DFT results

Sr2GeO4 (P2_1/m, #11) was studied in HSE06 hybrid DFT, where its volume equals 16 Å3/atom.

TaNO (I4_1md, #109) (-3% biaxial strain parallel to (001)) was studied in r2SCAN meta-GGA, where its volume equals 13 Å3/atom. As measured, unstrained TaNO (P21/c) has a volume of 10.76 Å³/atom (diffraction).

Within PET-MAD-S 1.6 (machine-learned potential), HfTiCN (Pmma, #51) is found to have a volume of 11 Å3/atom.

LaNi4Si (Cmmm) was studied in PET-OMat-S (machine-learned potential), where its volume equals 14 Å3/atom.

ZrIn2Ga (I4/mmm, #139) was studied in DFT (PBEsol), where its volume equals 20 Å3/atom.

Within MACE-MPA-0 (machine-learned potential), 15R-ZnS (uniaxial strain ε = +3.6% along [11-20]) is found to have a volume of 21 Å3/atom. Experimentally, unstrained ZnS (15-layer polytype, R3m) has a volume of 19.85 Å³/atom (diffraction).

SnSi6C (Pm) (-2.25% biaxial strain in the (100) plane) was studied in PET-OMat-S (machine-learned potential), where its volume equals 18 Å3/atom.

Within vdW-DF3-opt2, ZrTiSe2Te2 (P2/m, #10) is found to have a volume of 26 Å3/atom.